{"compound": "delta1-MoN", "method": "r²SCAN+rVV10", "ΔHf [eV/atom]": -0.48, "lab value": "MoN (phase not stated): formation enthalpy -70 kJ/mol"}
{"compound": "VS (vanadium sulfide)", "space_group": "Pmmn, No. 59", "system": "(001)-oriented surface", "method": "r²SCAN+rVV10", "workfunction [eV]": 4.52}
{"compound": "RbLi3ZnO3", "space_group": "Cmme", "method": "r2SCAN", "net magnetization [Bohr magnetons per atom]": 0.00}
{"compound": "Cs3NaW2O8 (cesium sodium tungsten oxide)", "space_group": "P-4, No. 81", "method": "r2SCAN", "net magnetization [Bohr magnetons per atom]": 0.00}
{"compound": "GaP, doped with 10^16.9 cm⁻³ Zn, grown at 800 °C with anion share 0.5", "method": "VASP (PBEsol with hybrid band edges)", "remark": "in holes, at the solubility limit", "log10 of the doping limit in cm⁻³": 19.03}
{"compound": "half-Heusler LuNiBi", "space_group": "F-43m", "method": "r²SCAN+rVV10", "theoretical VBM–CBM gap [eV]": 0.20}
{"compound": "ScInF6", "space_group": "R-3", "method": "r²SCAN+rVV10", "net magnetization [Bohr magnetons per atom]": 0.00}
{"compound": "Pb2PdF6 (lead palladium fluoride)", "space_group": "C2/m, No. 12", "method": "HSE06", "theoretical VBM–CBM gap [eV]": 3.68}
{"compound": "Cl2Cr3O2", "space_group": "C2/m, No. 12", "method": "r²SCAN+U+rVV10", "remark": "the magnetic order is undecided", "highest magnetic moment on any atom [μB]": 3.06, "Js [T]": 0.43, "min(E_non-FM) − EFM [meV per magnetic atom]": -154}
{"compound": "matlockite-type BrCaF", "method": "DD-r²SCANH with spin-orbit coupling", "difference between the lowest direct and fundamental band gaps (E_dir − Eg) in DD-r2SCANH [eV]": 0.00}
{"compound": "alpha′-Ga2S3", "space_group": "Cc, No. 9", "method": "r2SCAN", "V/N [Å^3/atom]": 22.0, "lab value": "volume 21.34 Å³/atom (294 K, diffraction)"}
{"compound": "Cs2KScF6:Cr³⁺ under a pressure of 8 GPa", "method": "VASP and PySCF (embedded CASSCF)", "²E level [eV]": 2.443, "E_abs(⁴T_2) [eV]": 1.910, "Stokes shift ΔES(⁴T_2) [eV]": 0.298, "emitted photon energy [eV]": 1.613}
{"compound": "GdGaO3", "space_group": "Pnma", "method": "r2SCAN", "ρ_calc [g/cc]": 8.14, "energy relative to competing phases [meV/atom]": 24, "E_coh per atom [eV/atom]": 6.01}
{"compound": "intermetallic Sm2Cu3Sn6", "space_group": "I4mm, No. 107", "method": "r2SCAN", "ρ_calc [g/cc]": 7.95, "energy relative to competing phases [meV/atom]": 8, "DOS at EF [per eV per atom]": 0.31}
{"compound": "magnesite (CMgO3)", "space_group": "R-3c, No. 167", "method": "r2SCAN", "ρ_calc [g/cc]": 3.02, "energy relative to competing phases [meV/atom]": -150, "E_coh per atom [eV/atom]": 5.78, "lab value": "density 3 g/cm³ (magnesite, 288 to 293 K), cohesive energy 2707.7 kJ/mol, or 5.6127 eV per atom (298 K)"}
{"compound": "CsZn2AlS4", "space_group": "Ima2", "system": "no spin", "method": "r²SCAN+rVV10", "ΔHf [eV/atom]": -1.18}